| Formula | Space group | System | Functional | Remark | Result | measured |
|---|---|---|---|---|---|---|
| MgHgPb2As4 | No. 82 | - | MACE-MPA-0+D3(BJ) (machine-learned potential) | - | volume 29.2 Å³/atom | - |
| As4S3 | No. 166 | - | r2SCAN+D4 | doubtful: the gap is so narrow that the bands may be crossed or inverted | calculated smallest direct gap 0.089 eV | - |
| Li2Si3O7 | No. 57 | +1.6% [100] uniaxial strain | PBEsol | - | volume 12.1 Å³/atom | unstrained Li2Si3O7 (Pbcm): volume = 11.95 Å³/atom (298 K, diffraction) |
| CoTiAl6 | No. 187 | - | MACE-MPA-0 (machine-learned potential) | - | lowest optical phonon at the zone centre (negative if imaginary) -73.52 cm⁻¹ | - |